Computed values

We ran DFT (r2SCAN) on cubic Ti<sub>3</sub>SnC in Pm-3m (remark: without LO-TO splitting) and found that its ω<sub>max</sub>(Γ) is 615 cm^-1. We ran DFT (r2SCAN) on zircon-type LuVO<sub>4</sub> in I4<sub>1</sub>/amd (-1.2% [001] uniaxial strain) and found that its V/N is 12.7 Å³/atom. Experimentally, unstrained LuVO4 (I41/amd) has a volume of 12.80 Å³/atom (298 K, diffraction). When orthorhombic CuSiO<sub>3</sub> in Pmma (under biaxial strain of +0.5% in the (001) plane) is calculated with r2SCAN-L (remark: not the ground state), the magnetic moment per atom is 0.20 μ_B/atom. When orthorhombic MgY<sub>2</sub>Co<sub>2</sub> in Immm (under 1.5 GPa) is calculated with DFT (PBEsol), the V/N is 18.6 Å³/atom. We ran hybrid DFT (HSE06) on monoclinic Ra<sub>2</sub>SrCaBr<sub>8</sub> in C2/m and found that its ΔH<sub>f</sub> is -2.35 eV atom⁻¹. We ran GFN1-xTB (tight binding) on trigonal SnSi<sub>5</sub>C<sub>6</sub> in P3m1 and found that its C<sub>13</sub> is 82.60 GPa, its C<sub>33</sub> is 424.6 GPa, its C<sub>44</sub> is 96.80 GPa, its ν<sub>H</sub> is 0.244, its theoretical Vickers hardness (H<sub>v</sub>, empirical model) is 18.76 GPa and its longitudinal sound velocity v<sub>l</sub> (polycrystalline) is 9.628 km s⁻¹. We ran hybrid DFT (HSE06) on monoclinic Ca<sub>2</sub>Mg<sub>2</sub>PAsI<sub>2</sub> in P2/m and found that its computed E<sub>gap</sub> is 1.63 eV. We ran hybrid DFT (HSE06) on orthorhombic Cu<sub>2</sub>SiS<sub>2</sub>Te in Imm2 (under 12 GPa) and found that its computed lowest direct bandgap is 1.947 eV. When tetragonal SrMgZn<sub>3</sub> in I-4m2 is calculated with DFT (PBEsol), the density of states N(E) averaged over approximately E<sub>F</sub> ± 0.2 eV is 0.536 states/eV per atom, the polarization-averaged intraband plasma energy is 6.280 eV, the basal-plane Drude plasma energy ħω_p is 6.392 eV, the ω<sub>p</sub> ∥ c is 6.049 eV, the (ρλ)_avg over directions is 9.989 10⁻¹⁶ Ω m² and the ρλ figure of merit for basal-plane transport is 9.275 10⁻¹⁶ Ω m². When trigonal GaSc<sub>3</sub>N<sub>3</sub>As in P3m1 is calculated with HSE12s, the computed E<sub>gap</sub> is 0.22 eV. When monoclinic Nb<sub>2</sub>MoS<sub>5</sub>Se in Cm is calculated with rVV10, the density of states N(E) averaged over approximately E<sub>F</sub> ± 0.2 eV is 0.388 states/eV per atom, the G<sub>Hill</sub> is 29.63 GPa, the VRH-averaged elastic modulus E is 74.76 GPa and the ν<sub>H</sub> is 0.262. When tetragonal PdNiIn<sub>2</sub> in P4/mmm is calculated with DFT (r2SCAN), the ρλ figure of merit for basal-plane transport is 8.577 10⁻¹⁶ Ω m² and the (ρλ)_c is 9.787 10⁻¹⁶ Ω m². We ran DFT (PBEsol) on monoclinic Ba<sub>2</sub>In<sub>3</sub>Sn in Cm (remark: without LO-TO splitting) and found that its ω<sub>max</sub>(Γ) is 143 cm^-1. We ran optPBE-vdW on Rh6Cu3Sn2Si in Immm and found that its ΔH<sub>f</sub> is -0.36 eV atom⁻¹. We ran hybrid DFT (HSE06) on tetragonal Pb<sub>2</sub>SSe in I4<sub>1</sub>/amd and found that its computed E<sub>gap</sub> is 0.80 eV. In the lab, PbS0.5Se0.5 (alloy, Fm-3m) shows a band gap of 0.33 eV (300 K). We ran HSE12s on cubic CsRb<sub>2</sub>P in Fm-3m (in the CsRb<sub>2</sub>As lattice) and found that its lowest zone-centre optic mode frequency (negative when imaginary) is 47.97 cm^-1. When monoclinic Sn<sub>2</sub>CuO<sub>2</sub>Cl<sub>2</sub> in C2/m is calculated with r2SCAN+rVV10 (remark: without LO-TO splitting), the ω<sub>max</sub>(Γ) is 524 cm^-1. When In2Bi2Se5 in P-3m1 (-4.5% biaxial strain in the (0001) plane, other dimensions held) is calculated with HSE06+D3(BJ), the computed E<sub>gap</sub> is 0.00 eV. When tetragonal InGa<sub>2</sub>Al<sub>2</sub>As<sub>5</sub> in I-4m2 is calculated with DFT (r2SCAN) (remark: without LO-TO splitting), the ω<sub>max</sub>(Γ) is 384 cm^-1. When monoclinic ZrTiTe<sub>4</sub> in P2/m is calculated with r2SCAN+D3(BJ), the V/N is 28.9 Å³/atom. We ran DFT (PBEsol) on orthorhombic Ru<sub>4</sub>NiPdAl<sub>4</sub> in Amm2 (uniaxially strained by -1.5% along [001], zero transverse strain) and found that its density of states N(E) averaged over approximately E<sub>F</sub> ± 0.2 eV is 1.060 states/eV per atom, its elastic strain energy is 2.513 meV per atom and its uniaxial stress (tension positive) is -4.303 GPa. When cubic AgIBr<sub>6</sub> in Fm-3m is calculated with DFT (r2SCAN), the density of states N(E) averaged over approximately E<sub>F</sub> ± 0.2 eV is 0.161 states/eV per atom. When monoclinic Gd<sub>3</sub>RbTl<sub>2</sub>S<sub>6</sub> in C2/m is calculated with PET-OMat-S (machine-learned potential), the V/N is 27.5 Å³/atom. When hexagonal LuCuSi in P6<sub>3</sub>mc is calculated with mTASK, the density of states N(E) averaged over approximately E<sub>F</sub> ± 0.2 eV is 0.151 states/eV per atom. We ran hybrid DFT (HSE06) on tetragonal Mg<sub>2</sub>PtRhCu<sub>4</sub> in I4/mmm and found that its V/N is 13.7 Å³/atom. We ran SevenNet-0+D3(BJ) (machine-learned potential) on tetragonal Ag<sub>2</sub>CdSnS<sub>4</sub> in I-42m and found that its ΔH<sub>f</sub> is -0.40 eV atom⁻¹. In the lab, Ag2CdSnS4 (phase not stated) shows a formation enthalpy of -383.3 kJ/mol (298 K). We ran PET-MAD-S 1.6 (machine-learned potential) on BiFrN2 in Fd-3m (cell parameters taken from FrNbN2) and found that its lowest zone-centre optic mode frequency (negative when imaginary) is -340.9 cm^-1. We ran DFT (r2SCAN) on HfNbCN in P4/mmm and found that its K<sub>0</sub> is 296 GPa. We ran r2SCAN+D3(BJ) on Ba3Lu4O9 in R32 and found that its lowest zone-centre optic mode frequency (negative when imaginary) is 27.91 cm^-1, its average electronic part of the relative permittivity is 4.037, its zero-frequency electronic refractive index (directional average) is 2.009 and its double refraction (n<sub>e</sub> − n<sub>o</sub>) is 0.043. When trigonal CaLaZn<sub>3</sub>In in P3m1 is calculated with hybrid DFT (HSE06) (remark: without LO-TO splitting), the ω<sub>max</sub>(Γ) is 180 cm^-1. We ran hybrid DFT (HSE06) on tetragonal NaSrP in P4/nmm and found that its computed lowest direct bandgap is 0.869 eV. When monoclinic Li<sub>2</sub>LaBiSe<sub>2</sub>S<sub>2</sub> in P2/m is calculated with DFT (r2SCAN) (remark: doubtful: the cell and its end members may not have kept one structure), the mixing energy relative to Li<sub>2</sub>LaBiSe<sub>4</sub> and Li<sub>2</sub>LaBiS<sub>4</sub> in the P2/m structure is 20.08 meV per atom.